Simulation summary

As measured, Gd2Mo2O7 (Fd-3m) has an ordered moment of 5.7 μB (for Gd, 1.7 K, neutron powder diffraction). SCAN predicts that pyrochlore Gd2Mo2O7 has a DOS near E_F (about ±0.4 eV) of 0.205 states/eV per atom, a spin polarization around the Fermi energy of 99.98 % and a maximum local spin moment of 6.843 μB.
PBE gives PbZnTe2 in #166 an E_f of -0.26 eV per atom.
In the lab, unstrained CsMnI3 (P63/mmc) shows an ordered moment of 3.7 μB (powder, for Mn, neutron diffraction). HSE06 gives CsMnI3 (cesium manganese iodide) in #194 (+1% (0001) biaxial strain) a computed min. direct gap of 3.967 eV and a maximum local spin moment of 4.518 μB.
SCAN gives In2Ga2NAs3 in #6 (remark: doubtful: it includes the strain energy of another functional's geometry) an E_f of -0.13 eV per atom.
PBE gives ordered Hf0.5Ti0.5Se2 in #7 (at the lattice parameters of HfTiS4) (remark: doubtful: the gap is so narrow that the bands may be crossed or inverted) a computed min. direct gap of 0.311 eV.
Experiment gives unstrained MgO (rock salt, Fm-3m) a band gap of 7.83 eV. B3LYP gives MgO in Fm-3m (-1.5% uniaxial strain along [111]) a computed min. direct gap of 6.686 eV.
PET-OMAD-S (machine-learned potential) gives ordered Cs0.2Rb0.8 in #12 an E_f of 0.00 eV per atom.
PBE gives an atomically thin sheet of MoSSe (strained +2% along both in-plane axes) a min. optical phonon freq. at Γ (imag. as negative) of 196.6 cm-1.
PBE gives RbFeTe2 in C2/c a lattice parameter a of 8.045 Å, a cell length b of 13.01 Å, a lattice constant c of 5.981 Å, a density of 4.539 g cm⁻³, an average nearest-neighbor distance of 2.847 Å and a conventional-cell β of 112.0 deg.
PET-OMat-S (machine-learned potential) predicts that Nb6CP5 in P2/m has an E_f of -0.61 eV per atom.
PBEsol predicts that InSn in #194 (+1% (11-20) biaxial strain) has a mean atomic volume of 28.3 Å3/atom.
LDA gives ordered Ta0.5Nb0.5S2 in #187 (+2.4% (0001) biaxial strain) a computed band-gap energy of 0.00 eV.
rSCAN gives WMo2N3 in P-6m2 a DOS near E_F (about ±0.4 eV) of 0.450 states/eV per atom.
PBEsol gives MgTiCo6C2 in #123 (remark: doubtful) a DOS near E_F (about ±0.2 eV) of 0.457 states/eV per atom.
PBE predicts that PtCuAl3 in #156 (-1% (0001) biaxial strain) has a mean atomic volume of 15.6 Å3/atom.
PBE predicts that TiVCo2Si2 in #11 (-1% (001) biaxial strain) (remark: doubtful: the average over energy may be far from the value at the Fermi level itself, and can even change the other way) has a DOS near E_F (about ±0.4 eV) of 0.728 states/eV per atom.
r2SCAN+D3(BJ) predicts that ordered ZrSe1.5Te0.5 in #156 (at the lattice parameters of W2Se3Te) has an average nearest-neighbor distance of 2.663 Å and a ⟨d⟩ from the Zr site to its 6 NNs of 2.692 Å.
rSCAN predicts that Rb2SbNbO6 in #225 has a computed min. direct gap of 2.512 eV.
PBEsol gives KNaTaNbO6 in Pmmm (-2.4% biaxial strain in the (100) plane) an E(ε) − E(0) of 24.83 meV per atom and an average in-plane stress (tensile positive) of -13.68 GPa.
PET-OMat-S (machine-learned potential) gives BaFe2TiO6 in #146 (+1% [0001] uniaxial strain) an E(ε) − E(0) of 0.702 meV per atom and a uniaxial tensile stress (negative in compression) of 1.715 GPa.
PBE predicts that ZnCdO2 in Cm (+2% biaxial strain in the (010) plane, other dimensions held) (remark: doubtful: the gap is so narrow that the bands may be crossed or inverted) has a computed band-gap energy of 0.04 eV.
PBE predicts that LaBiRu2O6 in R32 (at 7.5 GPa) has a magnetic moment of 0.21 μB per atom.
r2SCAN predicts that PbBi2ZrO6 in R32 (at 6 GPa) has a computed band-gap energy of 1.04 eV.
HSE06@PBE predicts that a sheet of HfSSe has a computed min. direct gap of 2.584 eV.
rev-vdW-DF2 gives TaMoN2 in P-6m2 a DOS near E_F (about ±0.2 eV) of 0.459 states/eV per atom and an average electron speed at the Fermi level of 4.709 10⁵ m/s.
MS2 gives Cd3S2Se in #164 (remark: doubtful: it includes the strain energy of another functional's geometry) an E_f of -0.51 eV per atom.
HSE03 predicts that TiSnS4 in #82 (+1.5% [001] uniaxial strain) has a computed min. direct gap of 1.942 eV.
PBE gives Mo2S3Se in P3m1 (remark: doubtful: it includes the strain energy of another functional's geometry) an E_f of -0.85 eV per atom.
As measured, MgSiAs2 (I-42d) has a band gap of 1.83 eV. WC gives chalcopyrite magnesium silicon arsenide a computed band-gap energy of 1.07 eV.
PBEsol gives Ni3Al4 in #12 (-1.2% (100) biaxial strain) a DOS near E_F (about ±0.2 eV) of 0.479 states/eV per atom, an E(ε) − E(0) of 1.409 meV per atom and an average in-plane stress (tensile positive) of -1.571 GPa.
GW (G0W0@PBE) predicts that ordered Si0.5Ge0.25Sn0.25 in #115 has a computed band-gap energy of 0.59 eV.
PBEsol predicts that La2ScGaO6 in #14 has a min. optical phonon freq. at Γ (imag. as negative) of 86.54 cm-1.